First-principles data

With PBE, we obtain for Ge2 Sn1 Te3 (P4/mmm, no. 123) a volume of 29.4 A^3/atom.
With PBE, we obtain for cadmium zinc sulfide (CdZnS2) (P3m1, no. 156) (+1.5% axial strain in the [1-100] direction) a volume of 23.2 A^3/atom.
With SevenNet-l3i5+D3(BJ) (machine-learned potential), we obtain for S1 Se1 Sn1 (Cm, no. 8) (Cm-type order, 50% pairs of dissimilar atoms) a volume of 24.5 A^3/atom.
With PET-OMat-S (machine-learned potential), we obtain for sodium ytterbium selenide (NaYbSe2) (R-3m, no. 166) a volume of 25.2 A^3/atom. In experiments on NaYbSe2 (R-3m), the volume is 24.67 Å³/atom (298 K, diffraction).
With SevenNet-l3i5 (machine-learned potential), we obtain for rubidium ruthenium mercury fluoride (Rb2RuHgF6) (Fm-3m, no. 225) a volume of 22.4 A^3/atom.
Calculations on C4 Ge4 Pb3 Si5 (P3m1, no. 156) (at 5 GPa) with r²SCAN yield a volume of 17.9 A^3/atom.
Calculations on O4 Si1 Sn1 (Pmn21, no. 31) (+0.5% equibiaxial strain in (001)) with PBE yield a volume of 10.3 A^3/atom.
Calculations on half-Heusler MgCuSb (F-43m) with PBE yield a volume of 20.4 A^3/atom. As measured, it has a volume of 19.55 Å³/atom (diffraction).
With PBE, we obtain for Al1 As1 O4 (I-4, no. 82) a volume of 17.0 A^3/atom. In experiments on Al1 As1 O4 (P3121), the volume is 13.63 Å³/atom (293 K, diffraction).
Calculations on akimotoite (MgSiO3) (+3% equibiaxial strain in (0001)) with rigid-ion Morse (force field) yield a volume of 9.7 A^3/atom. Measurements on unstrained MgSiO3 (R-3) find a volume of 8.75 Å³/atom (diffraction).
With PBE, we obtain for titanium nitride (TiN) a volume of 9.6 A^3/atom. In experiments on it, the volume is 9.49 Å³/atom (diffraction).
Calculations on Ge1 O6 Si2 (C2, no. 5) (-1.5% equibiaxial strain in (001)) with CHGNet 0.3.0 (machine-learned potential) yield a volume of 13.5 A^3/atom.
Calculations on samarium manganese silicide (SmMn6Si6) (P6/mmm, no. 191) with PBE yield a volume of 13.5 A^3/atom.
Calculations on magnesium zinc selenide (MgZnSe2) (R-3m, no. 166) with vdW-DF-C09 yield a volume of 19.5 A^3/atom.
With PBEsol, we obtain for Ba1 I1 P1 Zr1 (R3m, no. 160) (-2.4% equibiaxial strain in (10-10)) a volume of 27.5 A^3/atom.
Calculations on lanthanum yttrium aluminum oxide (LaYAl2O6) (I-42m, no. 121) (-1.5% equibiaxial strain in (001)) with PBEsol yield a volume of 10.3 A^3/atom.